Simulation summary

At the vdW-DF3-opt2 level, L12 ZrRh3 (Pm-3m) shows a length of lattice vector a of 3.929 Å. As measured, it has a = 3.928 Å (Cu3Au-type, zirconium-rich end of homogeneity range).
According to revPBE, EuKGeS4 (P21) has an average volume per atom of 29.1 Å^3/atom. Experimentally, EuKGeS4 (P21) has a volume of 25.33 Å³/atom (167 K, diffraction).
According to AM05, Sn3MgCs2Se8 (P212121) has a ΔE_f of -0.74 eV per atom.
At the DFT-PBEsol level, SrCd2Sb2 (P-3m1) shows a ΔE_f of -0.50 eV per atom.
At the revPBE, Reuss's bound, as under hydrostatic pressure level, xenotime holmium(III) phosphate shows a bulk modulus B_0 of 118 GPa. In the lab, it shows a bulk modulus of 152 GPa (zircon, single crystal, 300 K, high-pressure single-crystal XRD).
According to B3LYP, L12 trinickel aluminide has a net spin moment of 0.26 μB/atom. When it is measured, the saturation moment per atom is 0.0575 μB (L12).
According to DFT-PBE, pyrite-type osmium diselenide has a length of lattice vector a of 6.011 Å. As measured, OsSe2 (Pa-3) has a = 5.94 Å (C2 (pyrite type), diffraction).
According to evGW0, alpha-tellurium(IV) oxide (on the r2SCAN structure) has a theoretical energy band gap of 4.74 eV. Measurements on it find an optical gap of 3.69 eV (from a Tauc plot for an indirect gap, at room temperature, by diffuse reflectance, on a powder).
At the MS2 level, La2MgTiO6 (P21/c) shows an average volume per atom of 12.1 Å^3/atom. In experiments on it, the volume is 12.10 Å³/atom (diffraction).
According to DFT-PBEsol, Ba3NiTa2O9 (barium nickel tantalate) (P-3m1) (remark: of the electrons alone, at long wavelengths) has a refractive index (RI) of 2.36 and a refractive index anisotropy (Δn) of 0.00340.
According to revPBE, Li2O (dilithium oxide) (Fm-3m) has a bulk modulus B_0 of 73 GPa. When it is measured, the bulk modulus is 90 GPa (anti-fluorite).
At the HSEsol level, Mn2BaP2 (I4/mmm) shows an isotropic modulus of rigidity of 36.5 GPa, a Young's modulus of a randomly oriented polycrystal of 90.0 GPa, an effective isotropic Poisson ratio of 0.234, an elastic stiffness constant C11 of 130 GPa, an elastic stiffness constant C12 of 15.6 GPa and an elastic stiffness constant C13 of 32.0 GPa.
At the r2SCANh level, benitoite (TiBaSi3O9) shows an elastic stiffness constant C33 of 230 GPa, an elastic stiffness constant C44 of 60.9 GPa and an elastic stiffness constant C66 of 65.5 GPa.
According to DFT-HSE06, Heusler AlHfPd2 (Fm-3m) has a length of lattice vector a of 6.386 Å. Experimentally, it has a = 6.37 Å (L2_1, polycrystal, powder XRD Rietveld).
According to vdW-DF2, spherocobaltite (cobaltous carbonate) has a length of lattice vector a of 4.766 Å and a c-axis lattice parameter of 15.273 Å. In the lab, it shows a = 4.658, c = 14.958 Å (calcite type (cobalticalcite), 299 K, X-ray diffraction).
According to vdW-DF-cx, CuAl2-type iron digermanide has a ΔE_f of -0.14 eV per atom.
At the r2SCAN+rVV10 level, hambergite (Be2BO4H) shows a cohesive energy of 6.04 eV per atom.
At the DFT-r2SCAN level, rock-salt SnTe (Fm-3m) shows a length of lattice vector a of 6.370 Å. When SnTe (Fm-3m) is measured, a = 6.313 Å (fcc, 298 K).
At the DFT-PBE level, orthorhombic BeSiN2 (Pna21) shows an isotropic modulus of rigidity of 173 GPa, a Young's modulus of a randomly oriented polycrystal of 411 GPa, an effective isotropic Poisson ratio of 0.189, an elastic stiffness constant C11 of 488 GPa, an elastic stiffness constant C12 of 117 GPa and an elastic stiffness constant C13 of 76.5 GPa.
According to RPBE, tetragonal magnesium difluoride (remark: of the electrons alone, at long wavelengths) has a refractive index (RI) of 1.41 and a refractive index anisotropy (Δn) of 0.0135. When MgF2 (P42/mnm) is measured, the refractive index is 1.38 (at 500 nm) and the size of the birefringence is 0.012 (single crystal, green light, optically positive).
At the an optimally tuned hybrid with spin-orbit coupling level, VAgRb2S4 (Fddd) (on the r2SCAN+rVV10 structure) shows a theoretical energy band gap of 3.17 eV.
According to DFT-HSE06, Ni3S4 (Fd-3m) has a length of lattice vector a of 9.615 Å. Experiment gives it a = 9.48 Å.
According to r2SCAN+rVV10, Ca2N (calcium subnitride) (R-3m) has a length of lattice vector a of 3.580 Å and a c-axis lattice parameter of 19.207 Å. Experimentally, it has a = 3.62 Å.
At the mBJ level, orthorhombic bismuth orthotantalate (on the r2SCAN structure) shows a theoretical smallest direct band-gap energy E_g,dir of 4.35 eV. Experimentally, BiTaO4 (P-1) has a band gap of 3.06 eV (powder, UV-vis diffuse reflectance).
According to r2SCAN0, chalcopyrite cadmium tin diphosphide (I-42d) has a clamped-ion dielectric permittivity ε(∞) of 8.96. As measured, CdSnP2 (I-42d) has an electronic permittivity of 10 (chalcopyrite).
According to LAK, PrPt (Pnma) has an average volume per atom of 26.0 Å^3/atom.
At the revPBE level, Ti4CdCu3O12 (Im-3) shows an average volume per atom of 10.6 Å^3/atom. In experiments on Ti4CdCu3O12 (Im-3), the volume is 10.09 Å³/atom (diffraction).
At the MS2 level, Ca5(PO4)3F (pentacalcium fluoride triphosphate) (P63/m) shows a bulk modulus B_0 of 92 GPa. When it is measured, the bulk modulus is 94 GPa (apatite, powder, natural mineral, isotropic compact, extrapolated from high pressure to full density, ultrasonic wave propagation).
According to B3LYP, Ni3Si (trinickel silicide) (Pm-3m) has a length of lattice vector a of 3.511 Å. In the lab, Ni3Si (Pm-3m) shows a = 3.506 Å.
According to r2SCAN+D4, HgTe (F-43m) has an average volume per atom of 35.0 Å^3/atom. Measurements on it find a volume of 34.01 Å³/atom (diffraction).
According to revPBE, blue bronze Mo10K3O30 has a length of lattice vector a of 20.124 Å, a b lattice parameter of 7.598 Å, a c-axis lattice parameter of 10.639 Å and a lattice angle β of 122.15 deg.
At the optB88-vdW level, In4Se3 (tetraindium triselenide) (Pnnm) shows a v_L of 2.98 km/s, a transverse sound velocity of 1.66 km/s and a characteristic Debye temperature Θ of 177 K. When it is measured, the longitudinal speed of sound is 3.15 km/s (polycrystal, ultrasonic measurement), the transverse speed of sound is 1.81 km/s (polycrystal, ultrasonic measurement) and the Debye temperature is 198 K (from elastic constants, ultrasonic pulse-echo).